First-principles data

compound  symmetry  system  theory  remark  result  experiment
orthorhombic HoIrB2  Pnma  -  DFT (PBE)  4f moments left out  net spin moment 0.00 μB/atom  -
Na2ZnTiO4  Pc  -  DFT (r2SCAN)  -  net spin moment 0.00 μB/atom  -
triclinic Hf2SiO6  P-1  non-spin-polarized  DFT (PBE)  -  D_calc 7.98 g/cm^3; cohesive energy E_c 7.16 eV atom⁻¹  -
orthorhombic chromium(II) chloride (CrCl2)  Pnnm  -  DFT (PBE)  -  volume 25.6 A^3/atom  volume 23.00 Å³/atom (diffraction)
monoclinic TiVO4  Cm  -  r2SCAN+rVV10  -  formation energy from the elements -2.99 eV atom⁻¹  -
trigonal Zr2NCl2  P-3m1  -  DFT (PBE)  -  D_calc 4.40 g/cm^3; ΔE vs. competing phases -26 meV per atom; cohesive energy E_c 5.85 eV atom⁻¹; density of states at the Fermi energy 0.24 per eV per atom  -
rhombohedral K3Ag3P2  R-3m  -  DFT (r2SCAN)  -  formation energy from the elements -0.41 eV atom⁻¹  -
Ba3LaCu3O8  I4mm  -  DFT (r2SCAN)  -  maximum local magnetic moment 0.71 μ_B; net magnetization 0.00 T; spin polarization ratio at the Fermi energy (absolute value) 0.0 %; energy by which FM order is favored over the best competing order -94 meV per magnetic atom  -
K2PdS2  Immm  -  HSEsol  -  formation energy from the elements -1.07 eV atom⁻¹  -
trigonal Ba2CoTaSe6  P-3m1  -  r2SCAN+rVV10  -  D_calc 6.55 g/cm^3; ΔE vs. competing phases 17 meV per atom; cohesive energy E_c 4.75 eV atom⁻¹  -
triclinic C5H2NBrCl4  P1  -  r2SCAN+D4  -  formation energy from the elements -0.04 eV atom⁻¹  -
cubic Ra2SbI  Fm-3m  -  HSEsol  -  volume 39.9 A^3/atom  -
tetragonal aluminum arsenate (AlAsO4)  I4_1md  -  DFT (r2SCAN)  -  computed direct gap E_g^dir 1.67 eV  -
monoclinic beryllium aluminate (BeAl2O4)  P2_1/m  -  DFT (r2SCAN)  -  volume 10.3 A^3/atom  BeAl2O4 (Pnma): volume 8.14 Å³/atom (diffraction)
trigonal LiLuO2  P3m1  -  hybrid DFT (HSE06)  -  computed direct gap E_g^dir 5.85 eV; D_calc 7.11 g/cm^3  -
vacancy-ordered double perovskite cesium hafnium bromide  -  -  DD-r2SCANH with spin-orbit coupling  -  computed E_gap 5.61 eV  -
rhombohedral Ce2UO5  R-3m  -  r2SCAN+U  -  volume 15.1 A^3/atom  -
hexagonal WRe2C  P-6m2  -  DFT (r2SCAN)  -  computed E_gap 0.00 eV  -
rhombohedral CdPdF6  R-3  -  DFT (r2SCAN)  -  F2 release energy 3.03 eV per molecule; mass loss as F2 in the first decomposition step 5.7 %  -
triclinic Mn4F11  P1  -  r2SCAN+U  -  formation energy from the elements -2.77 eV atom⁻¹  -
orthorhombic YbIrB4  Cmmm  -  DFT (r2SCAN)  -  shear modulus μ 168.7 GPa; Young's modulus 406 GPa  -
Re3C  P-3m1  -  DFT (r2SCAN)  -  bulk modulus B 412 GPa  -
rhombohedral La3SbO3F3  R-3m  -  r2SCAN+D4  -  formation energy from the elements -3.74 eV atom⁻¹  -
Li2BeBr4  P-3m1  -  r2SCAN+rVV10  -  volume 22.5 A^3/atom  -